Simulation summary

PBEsol gives BiCaHg (No. 216) (constrained to the CaAuBi lattice) a lowest optical phonon at the zone centre (negative if imaginary) of 105.9 cm⁻¹.
GW (G0W0 from PBEsol) predicts that B1 HLi (-1% strain applied along the [111] axis) has a computed band gap of 4.7 eV.
PBE0@PBE gives ordered In0.5Ga0.5Se (No. 160) ((0001)-plane biaxial strain: -2.4%) a computed band gap of 2.0 eV.
PBE+U gives AgFeLa4O8 (No. 65) a largest spin moment on one atom of 4.170 μB.
PBEsol predicts that ordered Cd0.25Zn0.75Te (No. 215) has a mean electron effective mass of 0.08 electron masses.
PBE gives O6PbSrTi2 (No. 123) (+1.5% biaxial strain in (001), no Poisson relaxation) (remark: doubtful) a hole mass (harmonic mean over directions) of 1.728 m_e.
PET-MAD-S 1.6 (machine-learned potential) gives face-centered cubic Ti (external pressure of 2 GPa) a volume of 17 Å³ per atom. When Ti (P63/mmc) at ambient pressure is measured, the volume is 17.66 Å³/atom (diffraction).
PBE predicts that a 2D form of Cl2Pb (uniaxial ε = -0.5% along the shortest lattice translation) has an electron affinity of 4.5 eV.